{"formula": "SnGeSi4", "sg": "Imm2", "xc": "DFT-LDA", "harmonic average of the effective mass of holes over crystal directions [m₀]": 0.157}
{"formula": "Ta2Mo3", "sg": "Fmmm", "xc": "MACE-MPA-0 (machine-learned potential)", "softest optical mode frequency at q = 0 (negative if unstable) [1/cm]": 72.53}
{"formula": "2H-WSSe", "sg": "P63mc", "case": "sheet, 3 layers", "xc": "HSE06@PBE", "remark": "doubtful", "conduction band minimum below the vacuum level [eV]": 3.00}
{"formula": "MgZn3O4", "sg": "Cm", "case": "(010) surface, 8.1 Å film", "xc": "DFT-LDA", "IP [eV]": 6.20}
{"formula": "Hf4N3", "sg": "I4/mmm", "case": "(100) surface, 6.7 Å film", "xc": "GGA-PBEsol", "density of states within about 0.2 eV of the Fermi energy [states/eV per atom]": 0.548}
{"formula": "rock-salt YN", "case": "(110) slab, 6.9 Å film", "xc": "PET-OMAD-S (machine-learned potential)", "surface energy [J m-2]": 2.16}
{"formula": "SrCd2As2", "sg": "P-3m1", "case": "Na_Sr, under +1.2% of biaxial strain in the (0001) plane (on the ordered crystal's own axes), 1 in 6", "xc": "GGA-PBEsol", "remark": "doubtful", "substitution energy [eV]": 2.15}
{"formula": "Bi2Sb2SeTe5", "sg": "Pm", "case": "sheet, 2 layers", "xc": "DFT-LDA", "remark": "doubtful", "IP [eV]": 4.98}
{"formula": "GaAlSe3", "sg": "Cc", "xc": "GGA-PBE", "E_f [eV atom⁻¹]": -0.71}
{"formula": "Ga3AsSb2", "sg": "Imm2", "case": "(100) slab, 6.4 Å film", "xc": "GGA-PBE", "⟨dNN⟩ [Å]": 2.560, "film thickness t from the outermost nuclear positions [Å]": 4.873, "minimum interatomic distance [Å]": 2.471}
{"formula": "TiSnS4", "sg": "P-3m1", "case": "neutral S_Sn, 24-atom cell, from the pure elements", "xc": "DFT-LDA", "remark": "doubtful: it includes the strain energy of another functional's geometry", "E_f [eV]": 1.88}
{"formula": "SnO2", "case": "sheet", "xc": "r²SCAN", "computed widest band gap in the vicinity of the Fermi level [eV]": 3.380, "computed gap between the highest occupied and lowest unoccupied levels [eV]": 3.380}
{"formula": "NaAgO", "sg": "I4/mmm", "case": "neutral Ag-on-Na antisite, 36-atom cell, from the pure elements", "xc": "PET-OMat-S+D3(BJ) (machine-learned potential)", "E_f [eV]": 2.44}
{"formula": "γ-GaSe", "case": "atomically thin sheet, 1 layer", "xc": "PBE+D3(BJ)", "IP [eV]": 5.86, "measured": "GaSe (P-6m2): ionisation energy = 5.4 eV (ultraviolet photoemission in ultrahigh vacuum)"}
{"formula": "TaWN2", "sg": "Pmm2", "case": "neutral V_N (next to 4 Ta and 2 W), 32-atom cell, from the pure elements", "xc": "r²SCAN", "E_f [eV]": 2.37}
{"formula": "MoSeTe", "sg": "Pmn21", "case": "sheet, 1 layer", "xc": "r2SCAN+D3(BJ)", "remark": "doubtful", "IP [eV]": 5.11}
{"formula": "tetragonal SrHfO3", "sg": "I4/mcm", "xc": "GGA-PBEsol", "mean atomic volume [Å^3/atom]": 13.4}
{"formula": "MgZnO2", "sg": "P3m1", "case": "(11-20) slab, 4.9 Å film", "xc": "GGA-PBE", "remark": "doubtful: it includes the strain energy of another functional's geometry", "surface energy [J m-2]": 1.33}
{"formula": "MnFeB2", "sg": "Pmn2_1", "case": "(100) slab, 4.4 Å film", "xc": "GGA-PBEsol", "magnetic moment [μB per atom]": 0.85}
{"formula": "FePtGa2", "sg": "P4/mmm", "xc": "PW91", "mean magnitude of the group velocity on the Fermi surface [10⁵ m/s]": 4.805}
{"formula": "CoPtAl2", "sg": "P4/mmm", "xc": "SevenNet-0 (machine-learned potential)", "bulk modulus K [GPa]": 169}
{"formula": "Mn2SSe", "sg": "R-3m", "xc": "LAK", "maximum site-projected spin moment [μB]": 4.292}
{"formula": "ZrSn3Se8", "sg": "P-3m1", "case": "sheet, 1 layer", "xc": "HSE", "conduction band minimum below the vacuum level [eV]": 5.66}
{"formula": "Ge5Si3", "sg": "P3m1", "case": "neutral Ge-on-Si antisite (site 3 of 3), 32-atom cell, Si-rich", "xc": "rev-vdW-DF2", "remark": "doubtful: it includes the strain energy of another functional's geometry", "E_f [eV]": -0.10}
{"formula": "Ca4Zr4S7O5", "sg": "P1", "xc": "GGA-PBEsol", "remark": "doubtful: it includes the strain energy of another functional's geometry", "ΔE_mix vs. Pnma CaZrO3 and Pnma CaZrS3 [meV atom⁻¹]": 118.7}
{"formula": "Sn2GeSi3C6", "sg": "P-62m", "xc": "r2SCAN+rVV10", "harmonic average of the effective mass of holes over crystal directions [m₀]": 0.575, "max. Γ phonon freq. (computed cell) [1/cm]": 1054}
{"formula": "SnGeO4", "case": "(100) thin film, about 10 Å thick ({110} on the underlying tetragonal axes), with Se for the outermost O", "xc": "GGA-PBEsol", "⟨dNN⟩ [Å]": 2.017, "geometric thickness (center to center of the outermost atoms) [Å]": 10.95, "separation between a replacement atom and the closest atom in the rest of the thin film [Å]": 2.627}
{"formula": "GaAlN2", "sg": "Cm", "case": "neutral Ga vacancy (site 1 of 3), 36-atom cell", "xc": "r²SCAN", "average nearest-neighbor outward relaxation at the defect site [Å]": 0.156, "maximum host-atom displacement Δr_max [Å]": 0.192}
{"formula": "Ge2SiN4", "sg": "R3m", "xc": "HSE06+D3(BJ)-ATM", "computed widest band gap in the vicinity of the Fermi level [eV]": 3.114, "computed gap between the highest occupied and lowest unoccupied levels [eV]": 3.114}
{"formula": "anti-NiAs-type NbN", "case": "neutral V_N, 36-atom cell", "xc": "GGA-PBEsol", "density of states within about 0.4 eV of the Fermi energy [states/eV per atom]": 0.289}
{"formula": "ZrTiSe3Te", "sg": "Pm", "case": "atomically thin sheet, 2 layers", "xc": "PBE+D3(BJ)", "energy of cleavage [J m-2]": 0.53}
{"formula": "Mg3H2Cl4", "sg": "I4/mmm", "case": "(100) slab, 10.9 Å film", "xc": "GGA-PBEsol", "conduction band minimum below the vacuum level [eV]": 3.27}